DFT results

When vacancy-ordered double perovskite Rb2SnCl6 (Fm-3m) is calculated with DFT (r2SCAN), the mean atomic volume is 29 A^3/atom. In experiments on Rb2SnCl6 (Fm-3m), the volume is 28.94 Å³/atom (diffraction).
We ran PET-OMat-S (machine-learned potential) on Ni₄PtCoW₆ (Amm2) and found that its compression modulus is 253 GPa.
We ran GAM on Ir₄MnGe₆ (I4̄2m) (remark: not the ground state) and found that its net spin moment is 0.4 μB per atom.
When MgCa₃Ge₆ (Pm) is calculated with r2SCAN+SOC, the density of states within about 0.2 eV of the Fermi energy is 0.152 states/eV per atom.
When InLaRb₂O₄ (P2/m) is calculated with N12-SX, the calculated band gap is 3.5 eV.
When In2ZrCl6 (P-31m) (at 3 GPa) is calculated with HSEsol, the calculated band gap is 2.2 eV.
We ran N12 on AlTi₂C (R3m) and found that its density of states within about 0.2 eV of the Fermi energy is 0.378 states/eV per atom and its Fermi-surface average of v_F is 3.778 10⁵ m/s.
We ran DFT (r2SCAN) on Zn₄Cd₃S₃Se₄ (R3m) and found that its mean atomic volume is 19 A^3/atom.